First-principles data

diffusion Monte Carlo on cohesion (with LDA's fixed nodes) gives monoclinic SrAlSiN3 (Cc) a DMC cohesive energy of 5.546 eV atom⁻¹. r²SCAN predicts that the (01-12) facet of rhombohedral bismuth magnesium titanate (Bi2MgTiO6) (R3) has a γ_surf of 0.72 J/m2. r²SCAN predicts that Mg2ScSbO6 (R3) has a shear modulus of elasticity of 99 GPa and an E-modulus of 248 GPa. the RPA on the bulk modulus (on r2SCAN's orbitals) gives defect chalcopyrite ZnGa2Te4 (I-4) a B_RPA of 37.8 GPa. As measured, ZnGa2Te4 (alloy, I-42m) has a bulk modulus of 39.8 GPa (295 K, diamond-anvil X-ray diffraction to 12.1 GPa).